DFT results

Experimentally, ZrN (Fm-3m) has a bulk modulus of 216 GPa (single crystal, from measured single-crystal elastic constants). We ran PET-OMat-S (machine-learned potential) on rock-salt ZrN and found that its bulk modulus is 238 GPa.
When Zr2FePt3 (R-3m) is calculated with GGA-PBE, the magnetic moment is 0.3 μB per atom.
When Ti2TaNb3N6 (Cm) is calculated with GGA-PBE, the volume is 10 Å³ per atom.
We ran HSE06@PBE on PbSrNF (R3m) and found that its computed band gap is 2.4 eV.
When CdZnS2 (P3m1) (+4.5% biaxial strain in the (0001) plane) is calculated with GGA-PBE, the energy relative to the unstrained cell is 27.54 meV/atom and the mean in-plane stress, positive in tension is 4.192 GPa.
We ran PET-OMat-S (machine-learned potential) on V4NbC5 (I4/mmm) and found that its formation energy is -0.4 eV per atom.
We ran GGA-PBE on ordered Na0.25Li1.75O (Cm) (-0.5% isotropic strain within the (010) plane) (remark: doubtful) and found that its hole mass (harmonic mean over directions) is 1.918 m_e.
We ran GGA-PBEsol on Fe7Ir (P-6m2) (at a pressure of 4 GPa) and found that its density of states within about 0.2 eV of the Fermi level is 1.192 states/eV per atom.
We ran r²SCAN on Ta3FeS6 (P6322) (-1.5% uniaxial strain along [0001]) and found that its density of states within about 0.4 eV of the Fermi level is 0.228 states/eV per atom, its spin polarisation near the Fermi level is 20.30 % and its largest spin moment on one atom is 0.815 μB.
When PbSnI4 (R-3m) (+1.5% biaxial strain in (0001), no Poisson relaxation) is calculated with HSE, the computed smallest direct gap is 2.569 eV.
We ran GFN1-xTB (tight binding) on ordered AlP0.5As0.5 (R3m) (+3% isotropic strain within the (0001) plane) and found that its volume is 22 Å³ per atom.
When LiCdPO4 (I-4) is calculated with MACE-MPA-0 (machine-learned potential), the bulk modulus is 55 GPa.